When Cs3CoF6 in I4/m (no spin) is calculated with r²SCAN+U, the energy of formation is -2.72 eV per atom.
When K3FeO3 in C2/m is calculated with PBE, the volume is 18.4 Å³ per atom. Measurements on K3FeO3 (C2/m) find a volume of 18.04 Å³/atom (diffraction).
We ran PBE on In2ZrF6 in I41 and found that its volume is 30.3 Å³ per atom.
When MgMn$_4$Se$_5$ in I-4 is calculated with r²SCAN+rVV10, the gain of a non-collinear order over the lowest collinear one is 6.6 meV per magnetic atom, the gain of a non-collinear order with the crystal held is 6.2 meV per magnetic atom, the gain of a non-coplanar order over the lowest flat or collinear one is 0.0 meV per magnetic atom, the gain of the lowest order found, collinear or not, over the try's own is 6.6 meV per magnetic atom, the angle between the nearest spins that lie on no one line is 131 ° and the net moment per magnetic atom with spins free to turn is 0.00 μB.
When ScNi in Pm-3m is calculated with r²SCAN, the shear modulus is 49 GPa and the Young's modulus is 129 GPa.
When AgInSnS4 in I-4 is calculated with r²SCAN+rVV10, the density is 4.40 g/cm³, the energy above competing phases is 72 meV/atom and the cohesive energy is 3.58 eV/atom. When AgInSnS4 (cubic, Fd-3m) is measured, the density is 4.91 g/cm³.
We ran r²SCAN+rVV10 on BaLu$_2$O$_4$ in Fd-3m and found that its volume is 16.6 Å³ per atom.
When CsBSe$_3$ in P2$_1$/c is calculated with PBE, the energy of formation is -0.59 eV per atom.
We ran r²SCAN+rVV10 on K$_3$CoO$_4$ in I-42m and found that its energy of formation is -1.39 eV per atom.
When KCaMoF$_5$ in Pmmm (transition: Néel) is calculated with r²SCAN linear response, the mean-field Néel temperature by linear response is 306 K, the Curie-Weiss temperature by linear response is -262 K, the magnon bandwidth by linear response is 44 meV and the magnon speed by linear response is 28.7 km/s.
When Na3Cu8Se8 in P-3m1 is calculated with r²SCAN+rVV10, the density is 5.37 g/cm³, the energy above competing phases is 12 meV/atom, the cohesive energy is 3.52 eV/atom and the states at Fermi level is 0.75 per eV per atom.
We ran r²SCAN on MnTcF$_6$ in R-3 and found that its largest atomic moment is 4.18 μB, its magnetisation is 0.21 T and its lead of parallel spins over the best other order is -49 meV per magnetic atom.
When TlAgI$_2$ in I4/mcm is calculated with r²SCAN, the density is 6.83 g/cm³, the energy above competing phases is 3 meV/atom and the cohesive energy is 2.40 eV/atom.
When NaEuPt$_2$Tl in Cc is calculated with r²SCAN, the density is 11.14 g/cm³, the energy above competing phases is 92 meV/atom, the cohesive energy is 3.95 eV/atom and the states at Fermi level is 0.62 per eV per atom.
We ran r²SCAN on PmPd$_6$Bi in P4/mmm and found that its volume is 17.5 Å³ per atom.
We ran r²SCAN+U on Cs$_2$NiPdCl$_6$ in P-6m2 and found that its volume is 26.4 Å³ per atom.
When SrBe$_4$O$_5$ in P1 is calculated with r²SCANh, the calculated least direct gap is 5.53 eV, the density is 3.54 g/cm³ and the energy above competing phases is 22 meV/atom.
When Zr$_3$Cu$_4$Cd in P4/mmm is calculated with r²SCAN, the shear modulus is 31 GPa and the Young's modulus is 87 GPa.
When MnMo$_2$O$_4$ in Fd-3m is calculated with r²SCAN+U+rVV10, the energy of formation is -1.99 eV per atom.
When CsCuCl3 in P6122 is calculated with r²SCAN+rVV10, the calculated band gap is 0.80 eV. Experimentally, CsCuCl3 (hexagonal, P6122) has an optical gap of 2.2 eV (film, 298 K, direct, UV-Vis Tauc plot).
We ran HSE06 on Cu2TiO3 in Cm and found that its volume is 11.8 Å³ per atom.
When BaAg$_2$S$_2$ in P-3m1 is calculated with r²SCAN+rVV10, the net moment is 0.00 μB per atom.
When LiTlZn2Te4 in I-42m is calculated with HSE06, the calculated band gap is 1.47 eV.
When BaCdO$_2$ in Pnma is calculated with PBE, the energy of formation is -1.82 eV per atom.